First-principles data

crystal & space group & system & functional & remark & result & measured \\
\hline
LaBrI$_2$ & No. 11 & - & PBEsol & - & calculated E$_g$ 2.31 eV & - \\
CuAl$_3$N$_2$S$_2$ & No. 115 & - & PBEsol & doubtful & ε(0) 10.0 & - \\
NaAuZn$_2$Sn & No. 107 & - & HSE06 & - & near-Fermi-level density of states (DOS, window half-width ≈ 0.2 eV) 0.386 states/eV per atom & - \\
La$_2$Al$_3$Ge & No. 25 & - & PBEsol+D3(BJ) & - & calculated E$_g$ 0.00 eV & - \\
MgSnP$_2$ & No. 122 & uniaxial strain ε = +3.6% along [110] & r2SCAN+D3(BJ)-ATM & without LO-TO splitting & ω$_{max}$(Γ) 361 cm-1 & - \\
AuAg2Zn & P4/mmm & - & HSE06 & - & elastic stiffness coefficient c$_{13}$ 88.07 GPa; elastic stiffness coefficient c$_{33}$ 131.6 GPa; elastic stiffness coefficient c$_{44}$ 41.43 GPa; VRH Poisson's ratio 0.364; longitudinal wave velocity of the polycrystalline aggregate 3.529 km s⁻¹; polycrystalline transverse sound velocity 1.631 km s⁻¹ & - \\
Mg$_3$BN$_3$ & No. 123 & at a pressure of 16 GPa & r2SCANh & - & calculated min. direct gap 1.414 eV & - \\
Na$_3$AsSe$_4$ & No. 217 & - & HSE06 & - & calculated min. direct gap 1.651 eV & - \\
Ti$_2$Nb$_2$CN$_3$ & No. 99 & - & r²SCAN & - & near-Fermi-level density of states (DOS, window half-width ≈ 0.2 eV) 0.406 states/eV per atom & - \\
Be2ZnCdS4 & Pm & - & r²SCAN & doubtful & directionally averaged hole effective mass (harmonic mean) 0.860 m_e & - \\
InSiS$_3$ & No. 162 & - & r2SCAN+D3(BJ) & - & ρ 3.648 g/cm^3; mean nearest-neighbour distance 2.241 Å; cell length a 6.205 Å; c lattice constant 6.529 Å; mean S NN distance 2.134 Å & - \\
DyIrSi3 & I4mm & +2% uniaxial strain along [100], other dimensions held & PBEsol & - & net magnetization 0.92 μB per atom & - \\
SbTeS & No. 12 & - & PBEsol & - & average volume per atom 30.3 Å3/atom & - \\
Al4P3Sb & R3m & - & r2SCAN+SOC & - & ΔE$_f$ -0.56 eV per atom & - \\
AgInSiSe$_4$ & No. 82 & - & PBEsol & - & elastic stiffness coefficient c$_{13}$ 26.95 GPa; elastic stiffness coefficient c$_{33}$ 49.32 GPa; elastic stiffness coefficient c$_{44}$ 24.46 GPa; VRH Poisson's ratio 0.269; longitudinal wave velocity of the polycrystalline aggregate 3.350 km s⁻¹; polycrystalline transverse sound velocity 1.883 km s⁻¹ & - \\
ordered Sr$_2$MgSb$_{1.5}$As$_{0.5}$ & No. 8 & - & r²SCAN & - & average volume per atom 33.0 Å3/atom & - \\
SrZnP & No. 12 & lattice parameters set to CaZnP values & LDA (VWN) & - & calculated min. direct gap 0.833 eV & - \\
RuO$_4$ & No. 121 & at a pressure of 6 GPa & MN12-SX & - & calculated E$_g$ 3.53 eV & - \\
WIrTiAl & No. 216 & - & HISS & - & bulk modulus 235 GPa & - \\
CaHfSb$_2$ & No. 160 & - & AM05 & - & near-Fermi-level density of states (DOS, window half-width ≈ 0.2 eV) 0.273 states/eV per atom; mean magnitude of the group velocity on the Fermi surface 6.032 10⁵ m/s; Hill-averaged shear modulus G$_H$ 27.12 GPa; VRH-averaged elastic modulus E 70.76 GPa; elastic stiffness coefficient c$_{11}$ 86.28 GPa; elastic stiffness coefficient c$_{12}$ 39.78 GPa & - \\
RbTaSe2 & P-6m2 & - & PBEsol & - & average volume per atom 22.9 Å3/atom & - \\
MnCoNiAl & No. 216 & - & WC & - & net magnetization 1.17 μB per atom & MnCoNiAl (alloy, Pm-3m): saturation moment per atom = 1.175 μB (5 K, magnetisation isotherm to 50 kOe) \\
Cu2CoI4 & I-42m & - & r²SCAN & - & directionally averaged hole effective mass (harmonic mean) 1.232 m_e; largest local spin magnetic moment μ$_{spin}$ 2.415 μ_B & - \\
V$_3$Ta$_2$NbC$_6$ & No. 164 & - & PBEsol & - & lowest zone-center optical phonon frequency (negative if imaginary) 85.60 cm-1; phonon-limited basal-plane resistivity at 300 K 32.27 μΩ cm; phonon resistivity ρ$_{ph}$ parallel to c at T = 300 K 38.36 μΩ cm; electron-phonon coupling strength λ 0.771; 300 K electron mean free path 3.422 nm & - \\